Computed values

tetragonal aluminum telluride (Al2Te3) in I41md, uniaxial strain ε = +3.6% along [110] by r2SCAN → calculated minimum direct energy gap 2.122 eV [experimental value: unstrained Al2Te3 (wurtzite, P63mc): optical gap = 2.2 eV (300 K)]
tetragonal LiNi5P in P4/mmm by r2SCAN+rVV10 → magnetic moment 0.16 μB/atom
tetragonal PbCs2F2Cl4 in I4/mmm by PBEsol+D3 → electron effective mass 0.56 m_0
ilmenite-type nickel titanate, uniaxial strain ε = -2% along [0001] by PBEsol → volume 9.7 Å³ per atom [experimental value: unstrained NiTiO3 (R-3): volume = 10.08 Å³/atom (diffraction)]
rhombohedral Ga4Au3AgO8 in R-3m by MACE-MPA-0 (machine-learned potential) → volume 12.6 Å³ per atom
MgHg3S4 in C2/m, on the lattice of MgHg3Se4 by evGW0@r2SCAN → calculated minimum direct energy gap 2.070 eV
NdCuSn3 in I4mm by HSE06 (remark: not the ground state) → volume 24.8 Å³ per atom
ScSF in P4/nmm by PET-OMAD-S+D3(BJ) (machine-learned potential) → GH 76.38 GPa, polycrystalline Young's modulus (Hill) 192.1 GPa, elastic stiffness c11 216.4 GPa, elastic stiffness c12 99.79 GPa, elastic stiffness c13 75.14 GPa, elastic stiffness c33 256.1 GPa
SC16 GaAs in Pa-3, -1.5% uniaxial strain along [111] by Tersoff (force field) → strain energy per atom 1.119 meV/atom, longitudinal stress in uniaxial tension (+) or compression (−) -1.106 GPa
hexagonal LiEuP in P63/mmc by r2SCAN → formation energy -1.19 eV per atom
monoclinic Pt2TaS3Se3 in Cm by r2SCAN+D3(BJ) → volume 20.6 Å³ per atom
trigonal MoTa2Si2C5 in P3m1, ordered, space group P3m1, 36% unlike pairs by r2SCAN → D(E) averaged from about 0.4 eV below to about 0.4 eV above EF 0.387 states/eV per atom, energy relative to the P3m1 ordering with 43% unlike pairs -36.26 meV/atom
hexagonal Al2LiB6 in P6/mmm by HSE06 → calculated energy band gap 0.00 eV
Ge4SPoTe2 in Fmm2, +2.4% biaxial strain in the (001) plane by HSE06 → calculated minimum direct energy gap 0.616 eV, strain energy per atom 7.580 meV/atom, mean in-plane stress σ∥ (positive = tensile) 1.779 GPa
cubic Cu3La3Sb4 in I-43d, biaxially strained by +1.5% in the (110) plane by PBE0 → calculated energy band gap 1.09 eV
Ni3Zn2Sn in P-3m1 by MACE-MPA-0 (machine-learned potential) → volume 13.3 Å³ per atom
Sn2SeTe, sheet by vdW-DF3-opt2 → electron effective mass 0.11 m_0
Ag7Ni2Sn3 in P3m1 by PET-OMat-S (machine-learned potential) → formation energy 0.16 eV per atom
cubic MnLiCs2Cl6 in Fm-3m by optPBE-vdW → volume 26.3 Å³ per atom
orthorhombic Zn4La in Cmcm, [001], [100] shear strain component = +5.4% by r2SCAN → D(E) averaged from about 0.2 eV below to about 0.2 eV above EF 0.552 states/eV per atom, strain energy per atom 9.391 meV/atom, τ_shear 2.776 GPa
C4H6N2Te2Ge in Pmmn, at 1 GPa by HSE06+D3(BJ) → calculated minimum direct energy gap 3.207 eV
Fe2P2O7 in C2/m by PBE0 → magnetic moment 0.73 μB/atom
Co3Pt2PdNi2 in Pmmm, +1.2% uniaxial strain along [001] by EAM (force field) → volume 12.3 Å³ per atom
cubic cobalt sulfarsenide (CoAsS) in P213 by PBEsol → ΔE (vs. Pca21 phase) 2.55 meV/atom